Calculated properties

PET-OMAD-S+D3(BJ) (machine-learned potential) run on monoclinic BiCuBr2I2 (space group P2/m, No. 10) finished: mean atomic volume = 28.9 Å^3/atom
DFT (PBEsol) run on tetragonal HfAl2BaO6 (space group P4/mmm, No. 123) finished: harmonic average of the effective mass of holes over crystal directions = 1.996 mₑ
DFT (PBEsol) run on rutile vanadium dioxide (space group P42/mnm, No. 136), ferromagnetic (001) sheets with alternating magnetization finished: net magnetic moment μ = 0.00 Bohr magnetons per atom
revTPSS run on orthorhombic TaSc3O7 (space group C2221, No. 20), (001)-plane biaxial strain: -1% finished: theoretical band gap = 3.49 eV
PET-OMat-S (machine-learned potential) run on magnesium oxide (MgO), under uniaxial strain of -1.6% in the [111] direction finished: mean atomic volume = 9.5 Å^3/atom; vs expt.: unstrained MgO (Fm-3m): volume = 9.33 Å³/atom (298 K, diffraction)
DFT (PBE) run on cubic MnCo (space group Pm-3m, No. 221) finished: net magnetic moment μ = 2.03 Bohr magnetons per atom
SevenNet-l3i5 (machine-learned potential) run on rhombohedral AlGa2ScO6 (space group R3, No. 146) finished: formation energy = -2.52 eV/atom
hybrid DFT (HSE06) run on chalcopyrite copper gallium diselenide finished: theoretical band gap = 1.15 eV; vs expt.: band gap = 1.68 eV (chalcopyrite, 300 K)
DFT (r2SCAN) run on tetragonal Ruddlesden-Popper Sr3Hf2O7 (space group I4/mmm) finished: theoretical band gap = 4.28 eV
DFT (PBEsol) run on CdIn2S4 (space group Fd-3m) finished: formation energy = -0.65 eV/atom
PBE+U run on monoclinic Cr4ZnFeO8 (space group Cm, No. 8) finished: net magnetic moment μ = 0.00 Bohr magnetons per atom
r2SCAN+rVV10 run on Ge2OF2 (space group C2/m), -1.5% biaxial strain in the (001) plane finished: strain energy per atom = 1.383 meV atom⁻¹, mean in-plane stress σ∥ (positive = tensile) = -0.547 GPa